Computed values

GFN1-xTB (tight binding) predicts that B3 AlP (-1.6% (111) biaxial strain) has a strain energy of 5.470 meV per atom and a mean in-plane stress σ∥ (positive = tensile) of -2.631 GPa.
hybrid DFT (HSE06) predicts that O4SiTi [P2] (uniaxial strain ε = -1.6% along [010]) has a calculated Eg^dir of 5.822 eV.
DFT (PBE) predicts that a sheet of ZrTaSe4 (+3.2% biaxial strain in its plane) has a work function Φ of 4.95 eV.
CHGNet 0.3.0 (machine-learned potential) gives a 2D sheet of PtSe3TeZr (ε_biax = -2% in plane) a strain energy of 2.186 meV per atom and a mean normal membrane stress (tension positive) of -0.504 N/m.
DFT (PBE) gives Cu2LiZn [P4/mmm] a Debye temperature from elastic constants of 330.1 K.
As measured, unstrained CdGa2Te4 (I-4) has a volume of 31.32 Å³/atom (diffraction). SevenNet-0 (machine-learned potential) predicts that defect chalcopyrite CdGa2Te4 (uniaxial strain ε = +1.5% along [001]) has a volume of 33.6 Å3/atom.
DFT (PBEsol) gives a 2D sheet of InSe an average in-plane Young's modulus Y2D of 24.25 N/m.
DFT (r2SCAN) gives Pd [Fm-3m] (at 5 GPa) a DOS within ~0.2 eV of EF of 1.973 states/eV per atom and an average band velocity magnitude at EF of 3.056 10⁵ m/s.
DFT (PBE) predicts that ordered In0.5Ga0.5Sb [P3m1] (uniaxial strain ε = +2% along [1-100]) has a lattice parameter a of 4.593 Å, a c lattice constant of 7.457 Å, a crystal density of 5.288 g/cm³, an average nearest-neighbor distance of 2.749 Å, a shortest In–neighbor distance in the first coordination shell of 2.829 Å and a maximum first-shell bond length around indium of 2.875 Å.
HSE06@PBE gives SSe6TeW4 [Cm] (-0.75% (100) biaxial strain) a calculated E_gap of 1.31 eV.
As measured, Cl2Ni (R-3m) has an ordered moment of 2.11 μB (for Ni). DFT (PBE) gives Cl2Ni [P42nm] a maximum local spin moment of 1.270 μ_B.
Experiment gives MnTe2 (Pa-3) a volume of 27.89 Å³/atom (diffraction). DFT (PBE) gives MnTe2 [Pa-3] a volume of 24.9 Å3/atom.